Calculated properties

crystal  symmetry  case  theory  remark  result  lab value
TaRu₂IrO₈  No. 44  at 10 gigapascals  r²SCAN  -  D(E) averaged from about 0.4 eV below to about 0.4 eV above E_F 0.443 states/eV per atom  -
CoAl₂  No. 70  -  RPBE  -  D(E) averaged from about 0.4 eV below to about 0.4 eV above E_F 0.655 states/eV per atom  -
Ta₂WCo₉  No. 164  -  PBE  -  D(E) averaged from about 0.4 eV below to about 0.4 eV above E_F 0.982 states/eV per atom  -
TiTa₂NbAl₁₂  No. 47  +6.75% shear, axes [010] and [001]  rSCAN  -  D(E) averaged from about 0.4 eV below to about 0.4 eV above E_F 0.234 states/eV per atom  -
NiPt₇Si₈  No. 6  -  LAK  -  D(E) averaged from about 0.4 eV below to about 0.4 eV above E_F 0.243 states/eV per atom  -
Ta₆HfSiC₄  No. 187  -  PBE  -  D(E) averaged from about 0.4 eV below to about 0.4 eV above E_F 0.542 states/eV per atom  -
W3MoSi8  Immm  -  PBEsol  -  D(E) averaged from about 0.4 eV below to about 0.4 eV above E_F 0.123 states/eV per atom  -
In₃Ga₃N₄As₂  No. 156  (10-10)-plane biaxial strain: +0.5%  PBE  -  D(E) averaged from about 0.4 eV below to about 0.4 eV above E_F 0.083 states/eV per atom; strain energy E_s 0.464 meV/atom; average in-plane stress (tensile positive) 0.870 GPa  -
CoAuIn₂  No. 65  (100)-plane biaxial strain: +3%  PBEsol  doubtful: the average over energy may be far from the value at the Fermi level itself, and can even change the other way  D(E) averaged from about 0.4 eV below to about 0.4 eV above E_F 0.694 states/eV per atom; spin polarization around the Fermi energy -43.78 %  -
Hf₄S₂Se₃Te₃  No. 156  +2% uniaxial deformation along [1-100], cell otherwise fixed  LDA  -  D(E) averaged from about 0.4 eV below to about 0.4 eV above E_F 0.197 states/eV per atom  -
Ta₃VW₂N₆  No. 25  (001)-plane biaxial strain: +3%  r²SCAN  -  D(E) averaged from about 0.4 eV below to about 0.4 eV above E_F 0.356 states/eV per atom; strain energy E_s 43.72 meV/atom; average in-plane stress (tensile positive) 21.59 GPa  -
diiron boride (Fe₂B)  No. 140  ferromagnetic (001) planes stacked antiferromagnetically  LDA  -  D(E) averaged from about 0.4 eV below to about 0.4 eV above E_F 1.431 states/eV per atom; largest on-site spin moment 0.529 μB; energy relative to the ferromagnetically initialized state 46.70 meV per Fe atom  Fe2B (tetragonal CuAl2-type, I4/mcm): ordered moment 1.9 μB (for Fe)
Ta₅Ge₃  No. 140  +1% equibiaxial strain in (001), other strain components zero  PBE  -  D(E) averaged from about 0.4 eV below to about 0.4 eV above E_F 0.397 states/eV per atom; strain energy E_s 4.722 meV/atom; average in-plane stress (tensile positive) 4.525 GPa  -
Fe₂PtNi₉  No. 123  -  PBE  -  D(E) averaged from about 0.4 eV below to about 0.4 eV above E_F 1.054 states/eV per atom; spin polarization around the Fermi energy -51.72 %; largest on-site spin moment 2.817 μB  -
TaNb5As3P3  Cm  +1.2% shear strain between [010] and [001]  PBE  -  D(E) averaged from about 0.4 eV below to about 0.4 eV above E_F 0.282 states/eV per atom  -
RuCo₂Ni₂Si₁₀  No. 107  -2.25% equibiaxial strain in (001), other strain components zero  PW91  -  D(E) averaged from about 0.4 eV below to about 0.4 eV above E_F 0.265 states/eV per atom  -